Computed values

Experiment gives undoped HfSe2 (P-3m1) a band gap of 1.1 eV. HSE06+D3(BJ) predicts that the Sb_Hf defect in CdI2-type hafnium diselenide (sublattice concentration 1/9) has a computed maximum bandgap in the neighbourhood of the Fermi energy of 1.031 eV and a computed highest occupied to lowest unoccupied eigenvalue gap of 0.000 eV.
DFT (PBEsol) predicts that an ultrathin sheet of CoC4N2H4Cl2 (remark: doubtful) has an E_vac − E_VBM of 4.16 eV.
r2SCAN meta-GGA predicts that Hf substituting for Sc in Sc4TiAl3 (P4/mmm) (1 in 16) has a D(E) averaged from about 0.4 eV below to about 0.4 eV above EF of 0.495 states/eV per atom, a DOS spin polarization near EF of -3.94 %, a net spin magnetization integrated over the cell of 14.13 μB and a largest on-site spin moment of 1.953 μB.
vdW-DF gives MgYZn11 (No. 12) (middle pair) (remark: doubtful: it includes the strain energy of another functional's geometry) a pairwise interaction energy ΔE_int (positive = repulsive) of -0.040 eV.
HSEsol predicts that the (110) surface of CaCoH6Li (No. 216) (9.4 Å thin film) has a computed direct gap Eg,dir of 4.242 eV.
DFT (PBEsol) predicts that the neutral In_i defect in Al4Au3Ca2In (No. 115) (30-atom supercell, referenced to the pure elements) has an E_form of 1.30 eV.
r2SCAN meta-GGA predicts that a neutral B interstitial in Ca2Au3Zn4Sn (P-4m2) (30-atom cell, from the pure elements) has an E_form of 2.20 eV.
HISS gives the (11-20) surface of CdCl6InRb (No. 149) (10.0 Å thin film) an electron affinity (EA) of 3.60 eV.
HSE06 hybrid DFT predicts that a neutral Co vacancy in CoCu6Al (P4/mmm) (32-atom cell) has a D(E) averaged from about 0.4 eV below to about 0.4 eV above EF of 0.255 states/eV per atom, a DOS spin polarization near EF of -1.15 % and a largest on-site spin moment of 2.008 μB.
HLE17 predicts that the (100) surface of Rh3W (No. 59) (6.5 Å thin film) has a work function Φ of 5.46 eV.
BEEF-vdW predicts that CMoV (No. 156) has a D(E) averaged from about 0.2 eV below to about 0.2 eV above EF of 0.501 states/eV per atom and a Fermi-surface average of vF of 4.542 10⁵ m/s.
HSE06 hybrid DFT predicts that the (10-10) surface of In6N3PAs2 (P31m) (11.5 Å film) (remark: doubtful: it includes the strain energy of another functional's geometry) has a specific surface energy of 0.11 J/m2.
HSE06 hybrid DFT gives the (001) surface of Cs2IrOCl5 (Cmcm) (12.9 Å film) a specific surface energy of 0.07 J/m2.
HISS predicts that the (001) surface of PbS2 (Pnnm) (10.9 Å film) has a computed direct gap Eg,dir of 1.124 eV.
HISS predicts that Ir7SbSi10 (No. 1) (widely separated impurity pair) (remark: doubtful: the cells may differ in a second way, such as a distortion that only some of them made, so their differences needn't come from the stated change) has a D(E) averaged from about 0.4 eV below to about 0.4 eV above EF of 0.153 states/eV per atom.
WC gives vanadium substituting for titanium (site 2 of 2) in Ca3LaO12Ti4 (No. 6) (sublattice concentration 1/8) (remark: doubtful: it includes the strain energy of another functional's geometry) a substitution energy of 1.85 eV.